PET-OMat-S (machine-learned potential) run on W3Mo2N5 (No. 8), -1% biaxial strain in the (100) plane finished: atomic volume = 10.2 Å³/atom
DFT (PBE) run on rocksalt AlP (remark: without LO-TO splitting) finished: highest optical phonon frequency at Γ = 225 1/cm [measured: AlP (zincblende, F-43m): zone-centre TO phonon = 54.62 meV, or 440.5 cm⁻¹ (300 K)]
DFT (PBE) run on HfGeTi2O8 (No. 89) finished: formation energy from the elements = -2.57 eV per atom
GLLB-SC run on SnGeBi4Se8 (No. 12) finished: theoretical band gap = 0.70 eV
DFT (PBEsol) run on Li2Ag3 (No. 139) (remark: doubtful: the k-mesh, or the interpolation on it, may be too coarse) finished: density of states within about 0.2 eV of the Fermi energy = 0.285 states/eV per atom
EAM (force field) run on Ti7Cu3Al4 (No. 99) finished: compression modulus = 83 GPa
DFT (PBE) run on GeSi2 (No. 8), -0.75% uniaxial strain along [001] finished: hole effective mass (harmonic mean over directions) = 0.193 m_e, energy relative to the unstrained structure = 0.461 meV per atom, uniaxial tensile stress (negative in compression) = -0.913 GPa
MEAM (force field) run on hexagonal close-packed Ir, at 20 GPa (remark: without LO-TO splitting) finished: highest optical phonon frequency at Γ = 303 1/cm
r2SCAN meta-GGA run on Rb3NbO8 (I-42m), -0.5% biaxial strain in the (100) plane finished: theoretical minimum direct band gap = 3.518 eV
DFT (PBEsol) run on Pt3PdSi4 (Pm) finished: atomic volume = 14.8 Å³/atom
vdW-DF-cx run on LiCuZr4Sb6 (I-42m), -3% uniaxial strain along [110] finished: atomic volume = 22.2 Å³/atom
PBE+D3(BJ) run on As4O3S3 (No. 5) finished: average distance from the As site to the atoms in its nearest-neighbour shell = 1.837 angstrom
MACE-MPA-0 (machine-learned potential) run on BAlSb2 (No. 115), +2.4% uniaxial strain along [110] finished: energy relative to the unstrained structure = 1.788 meV per atom, uniaxial tensile stress (negative in compression) = 1.035 GPa
DFT-LDA run on SiO2 (No. 141) finished: m_e* = 0.43 m_e [measured: SiO2 (amorphous): electron mass = 0.5 m_e (film, tunnelling effective mass, thermally grown thin oxide, Fowler-Nordheim tunnelling)]
PBE+D3(BJ) run on Pt2SSe3 (No. 8), -0.8% biaxial strain in the (100) plane finished: distance from sulfur to the furthest atom in its first coordination sphere = 2.427 angstrom, perpendicular strain ε_⊥ along the (100) normal = 1.194 %
DFT (PBE) run on Ca2Mn2N (P4/mmm), -1% biaxial strain in the (001) plane finished: density of states within about 0.4 eV of the Fermi energy = 0.785 states/eV per atom, energy relative to the unstrained structure = 1.304 meV per atom, average in-plane stress (σ_xx + σ_yy)/2 (tensile > 0) = -1.112 GPa
rev-vdW-DF2 run on NiTe (R-3m) finished: ρ = 7.795 g/cm^3, mean nearest-neighbor separation = 2.478 angstrom, unit-cell edge length a = 3.816 angstrom, c-axis lattice parameter = 18.89 angstrom, ⟨d⟩ from the Ni site to its 6 NNs = 2.478 angstrom [measured: NiTe (imgreite, P63/mmc): density = 8.47 g/cm³ (calculated from X-ray cell)]
DFT (PBE) run on SnGeTe4 (No. 65) finished: formation energy from the elements = 0.17 eV per atom
EAM (force field) run on W3Mo4 (No. 69), +1.6% biaxial strain in the (001) plane, other dimensions held finished: energy relative to the unstrained structure = 15.82 meV per atom, average in-plane stress (σ_xx + σ_yy)/2 (tensile > 0) = 9.643 GPa
rigid-ion Morse (force field) run on ZrTi3O8 (Cmmm) finished: compression modulus = 234 GPa
DFT (PBEsol) run on NaMoC3 (No. 221) (remark: doubtful: it includes the strain energy of another functional's geometry) finished: formation energy from the elements = 1.51 eV per atom
DFT (PBEsol) run on Co3Ir (No. 123) finished: density of states within about 0.2 eV of the Fermi energy = 1.384 states/eV per atom, average Fermi velocity = 2.922 10⁵ m/s, spin polarization near E_F = -17.91 %, largest single-site spin moment (m_max) = 1.653 Bohr magnetons, free-carrier plasma energy averaged over all directions = 6.203 eV, basal-plane Drude plasma energy ħω_p = 6.541 eV
MACE-MPA-0 (machine-learned potential) run on Hf3Zr2TiN6 (Cm), -0.5% uniaxial strain along [100] finished: atomic volume = 11.5 Å³/atom
rVV10 run on WTe3O12 (Pmm2) (remark: doubtful) finished: density of states within about 0.4 eV of the Fermi energy = 0.260 states/eV per atom
rev-vdW-DF2 run on SnPtS2Se2 (No. 156) finished: unit-cell edge length a = 3.723 angstrom, c-axis lattice parameter = 11.01 angstrom, ρ = 6.733 g/cm^3, mean nearest-neighbor separation = 2.558 angstrom
DFT (PBEsol) run on CsLuF4 (No. 166), on the lattice of RbLuF4 finished: lowest Γ-point phonon frequency excluding acoustic modes (imaginary reported as negative) = 48.99 1/cm, orientationally averaged electronic relative permittivity ε_r,∞ = 2.518, polarization-averaged long-wavelength refractive index = 1.587, optical birefringence (extraordinary minus ordinary) = 0.016
DFT (PBE) run on YPt3 (No. 221), on the lattice of ScPt3 finished: density of states within about 0.2 eV of the Fermi energy = 0.617 states/eV per atom, average Fermi velocity = 4.350 10⁵ m/s
MACE-MPA-0 (machine-learned potential) run on InGa2As2Sb (No. 156), +4.5% biaxial strain in the (0001) plane finished: energy relative to the unstrained structure = 34.48 meV per atom, average in-plane stress (σ_xx + σ_yy)/2 (tensile > 0) = 4.164 GPa
r2SCAN meta-GGA run on AuNi4In3 (No. 187), at 5 GPa finished: density of states within about 0.2 eV of the Fermi energy = 0.597 states/eV per atom, spin polarization near E_F = -40.56 %, largest single-site spin moment (m_max) = 0.856 Bohr magnetons
DFT (PBE) run on hcp Li (P63/mmc), -1% uniaxial strain along [11-20] finished: c-axis lattice parameter = 5.070 angstrom, ρ = 0.573 g/cm^3, mean nearest-neighbor separation = 2.999 angstrom, minimum first-shell distance around Li = 2.999 angstrom, distance from lithium to the furthest atom in its first coordination sphere = 3.086 angstrom, mean lateral strain ε_lat = 0.416 % [measured: unstrained Li (P63/mmc): a = 3.111, c = 5.093 Å (78 K, diffraction); unstrained Li (hcp, P63/mmc): density = 0.544 g/cm³ (78 K, X-ray diffraction)]
SevenNet-l3i5 (machine-learned potential) run on Pb3Ti2O7 (No. 139) finished: atomic volume = 13.7 Å³/atom
PBE+D3 run on rhombohedral KIO3, started as R3m finished: theoretical band gap = 1.82 eV [measured: KIO3 (P1): optical gap = 4.02 eV (single crystal, 298 K, optical absorption edge)]